Simulation summary

ZrIr2Si in Cmcm, (001) surface, 13.8 Å film by r2SCAN+SOC -> surface energy per unit area 2.94 J/m^2
CaLaSe$_{2}$ in I4$_{1}$/amd, #141, (001) facet, 8.9 Å film by hybrid DFT (HSE06) (remark: doubtful: the k-mesh, or the interpolation on it, may be too coarse) -> density of states N(E) averaged over approximately E$_{F}$ ± 0.2 eV 0.237 states/eV per atom
BaIrAl2In2 in Pmc21 by r2SCAN+SOC -> density of states N(E) averaged over approximately E$_{F}$ ± 0.4 eV 0.287 states/eV per atom
In$_{2}$O$_{7}$Si$_{2}$ in C2/m, #12, In-site Hg (Hg$_\text{In}$), 1 in 6 by r2SCAN+rVV10 -> ΔE$_{sub}$ 5.34 eV
Cu$_{6}$InZn$_{6}$ in C2/m, #12, neutral In-on-Cu antisite defect (In$_\text{Cu}$) (site 2 of 2), 26-atom cell by DFT (r2SCAN) -> density of states N(E) averaged over approximately E$_{F}$ ± 0.4 eV 0.203 states/eV per atom
La4SbSe2S in Fmmm by N12 (remark: doubtful: it includes the strain energy of another functional's geometry) -> E$_{form}$ -1.74 eV per atom
PdRh$_{4}$Ta$_{5}$ in P4/mmm, #123, (101) facet, 8.4 Å film by vdW-DF-C09 (remark: doubtful: it includes the strain energy of another functional's geometry) -> surface energy per unit area 3.19 J/m^2
Ba2OsBiO6 in R-3, S substituting for O, 1 in 18 by DFT (r2SCAN) (remark: not the ground state) -> calculated width of the largest electronic gap close to E$_{F}$ 0.893 eV, calculated energy gap between occupied and unoccupied states 0.893 eV
In$_{4}$Mo$_{2}$Sc in I4/mmm, #139 by DFT (r2SCAN) -> bulk modulus K 120 GPa
WTi2VC4 in R-3m, Zr substituting for W, 1 in 4 by hybrid DFT (HSE06) -> density of states N(E) averaged over approximately E$_{F}$ ± 0.4 eV 0.285 states/eV per atom
AlAsGa$_{3}$N$_{3}$ in Pm, #6, neutral As self-interstitial (As$_\text{i}$), 32-atom cell by DFT-PBEsol -> density of states N(E) averaged over approximately E$_{F}$ ± 0.4 eV 0.104 states/eV per atom
NiAu2Sb6 in P-31m by optB88-vdW -> density of states N(E) averaged over approximately E$_{F}$ ± 0.2 eV 0.393 states/eV per atom
chalcopyrite As$_{2}$CdGe, Cd-site Li (Li$_\text{Cd}$), 1 in 8 by DFT (r2SCAN) -> ΔE$_{sub}$ -0.04 eV
Ru2Rh3Pt2 in C2/m by r2SCAN+SOC -> density of states N(E) averaged over approximately E$_{F}$ ± 0.4 eV 1.182 states/eV per atom
MgS$_{3}$Te$_{4}$Zn$_{6}$ in Cm, #8, Te-site As (As$_\text{Te}$) (site 3 of 4), 1 in 12 by DFT (r2SCAN) (remark: doubtful) -> ΔE$_{sub}$ 1.21 eV
In2GaTe2Se in C2, S substituting for Se, 1 in 5 by hybrid DFT (HSE06) -> density of states N(E) averaged over approximately E$_{F}$ ± 0.4 eV 0.327 states/eV per atom
Cu4Ni2SiGeO10 in Cm by M06-SX -> calculated electronic band gap 3.86 eV
CuO$_{3}$Sr$_{2}$ in Immm, #71, Sr-site Ba (Ba$_\text{Sr}$), 1 in 10 by DFT (r2SCAN) -> ΔE$_{sub}$ 0.58 eV
BaSn$_{2}$Te$_{3}$ in Pmc2$_{1}$, #26, (110) facet, 8.2 Å film by DFT (LDA) (remark: doubtful: it includes the strain energy of another functional's geometry) -> surface energy per unit area 0.52 J/m^2
O$_{2}$Ti-II in Pbcn, #60, Ti-site Hf (Hf$_\text{Ti}$), 1 in 16 by DFT (r2SCAN) -> calculated width of the largest electronic gap close to E$_{F}$ 3.095 eV, calculated energy gap between occupied and unoccupied states 3.095 eV; vs experiment: O2Ti (Pbcn): band gap 3.18 eV (powder, nanostructure, valence-loss EELS and UV-VIS diffuse reflectance)
AgAu$_{5}$Cu in Imm2, #44 by EAM (force field) -> cell volume per atom 16.2 Å³ per atom
CoInSe$_{3}$Ti in P2$_{1}$/m, #11, neutral In self-interstitial (In$_\text{i}$), 36-atom cell, from the pure elements by DFT (r2SCAN) (remark: doubtful: it includes the strain energy of another functional's geometry) -> E$_{form}$ 0.83 eV
YSc5S6 in C2/m, (010) surface, 16.5 Å film by r2SCAN+SOC -> density of states N(E) averaged over approximately E$_{F}$ ± 0.2 eV 0.450 states/eV per atom
AlPtTh in P-62m, #189, (10-10) facet, 12.5 Å film by hybrid DFT (HSE06) -> calculated electronic band gap 0.00 eV
BiMnO3 in Pnma, (001) surface, 10.8 Å film by BEEF-vdW -> density of states N(E) averaged over approximately E$_{F}$ ± 0.2 eV 0.095 states/eV per atom, spin polarisation in the vicinity of the Fermi level 100 %, largest local magnetic moment (spin contribution) 3.660 μB
KRb3Al4As4O2 in P1 by hybrid DFT (HSE06) -> cell volume per atom 24.1 Å³ per atom
InMn$_{2}$Pd$_{4}$Sn in R-3m, #166, neutral Sn-on-Mn antisite defect (Sn$_\text{Mn}$), 32-atom cell by DFT-PBEsol -> average outward relaxation of the first-neighbor shell around the defect 0.010 Å, maximum host-atom displacement 0.073 Å
InSe$_{3}$Y in P3m1, #156, atomically thin sheet, 3 layers by r2SCAN+D3(BJ) (remark: doubtful) -> work function Φ 7.15 eV
β-W, La at a substitutional site (La$_\text{W}$) (12-fold site), 3.12% La by LAK -> density of states N(E) averaged over approximately E$_{F}$ ± 0.4 eV 0.500 states/eV per atom
Ba$_{2}$CuF$_{6}$ in Cmce, #64 by DFT (r2SCAN) -> a 15.79 Å, b-axis lattice constant 5.831 Å, unit cell dimension c 5.924 Å; vs experiment: a = 15.792, b = 5.915, c = 5.814 Å (diffraction, on the paper's own axes)
BaGeLi$_{2}$O$_{4}$ in I-42m, #121, (100) facet, 10.8 Å film by HISS+SOC -> calculated E$_{g}$ (direct) 5.308 eV
Ga$_{3}$GeLa$_{3}$ in Imm2, #44, neutral Ga vacancy (V$_\text{Ga}$) (next to 2 Ga), 35-atom cell by DFT (r2SCAN) -> maximum host-atom displacement 0.084 Å